Formula; Symmetry; System; measured; Method; Result
tetragonal In2Al5As7; I-4m2; -; -; PET-MAD-S 1.6 (machine-learned potential); lowest optical phonon at the zone centre (negative if imaginary) 43.83 cm⁻¹
trigonal CdZnO2; P3m1; -; -; PET-OMat-S (machine-learned potential); lowest optical phonon at the zone centre (negative if imaginary) 69.59 cm⁻¹
rhombohedral CdCoS2; R3m; -; -; PET-OMat-S (machine-learned potential); lowest optical phonon at the zone centre (negative if imaginary) 57.72 cm⁻¹
orthorhombic MnCoNi2B2; Fmm2; -; -; PET-OMat-S (machine-learned potential); lowest optical phonon at the zone centre (negative if imaginary) 76.25 cm⁻¹
orthorhombic Hg4Se3Te; Pmm2; -; -; PBEsol; lowest optical phonon at the zone centre (negative if imaginary) 18.23 cm⁻¹
β-tin Ge; -; -; -; PET-OMat-S (machine-learned potential); lowest optical phonon at the zone centre (negative if imaginary) 91.56 cm⁻¹
tetragonal Ba2HfO4; I4/mmm; external pressure of 8 GPa; -; PBE; "lowest optical phonon at the zone centre (negative if imaginary) 98.51 cm⁻¹; mean electronic relative permittivity 4.418"
orthorhombic TiSi; Cmmm; under biaxial strain of +2% in the (001) plane, other dimensions fixed; -; PBE; lowest optical phonon at the zone centre (negative if imaginary) 115.3 cm⁻¹
BeSO4; F-43m; -; -; r2SCAN; lowest optical phonon at the zone centre (negative if imaginary) -144.3 cm⁻¹
hexagonal CaCdAsBr; P-6m2; -; -; PBE; lowest optical phonon at the zone centre (negative if imaginary) 32.61 cm⁻¹
rhombohedral Ga2TeSe; R3m; (0001) biaxial strain, ε = +2%; -; SevenNet-0+D3(BJ) (machine-learned potential); lowest optical phonon at the zone centre (negative if imaginary) 32.43 cm⁻¹
tetragonal Ba2SnVO6; P4/mmm; -; -; PET-OMat-S (machine-learned potential); lowest optical phonon at the zone centre (negative if imaginary) -486.2 cm⁻¹
monoclinic Sb4S3Te3; C2/m; -; -; PET-OMat-S+D3(BJ) (machine-learned potential); lowest optical phonon at the zone centre (negative if imaginary) -26.37 cm⁻¹
tetragonal AlGa; P4/mmm; external pressure of 8 GPa; -; r2SCAN; lowest optical phonon at the zone centre (negative if imaginary) 160.4 cm⁻¹
cubic CsRbAl2Cl6; F-43m; -; -; PET-OMat-S (machine-learned potential); lowest optical phonon at the zone centre (negative if imaginary) 21.14 cm⁻¹
scrutinyite-type SnO2; -; -2.25% uniaxial strain parallel to [100]; "unstrained SnO2 (P42/mnm): electronic permittivity = 4.05 (average over crystal directions); unstrained SnO2 (rutile, P42/mnm): refractive index = 1.9968 (tetragonal)"; PBEsol; "lowest optical phonon at the zone centre (negative if imaginary) 137.5 cm⁻¹; mean electronic relative permittivity 4.809; long-wavelength refractive index (mean over directions) 2.193"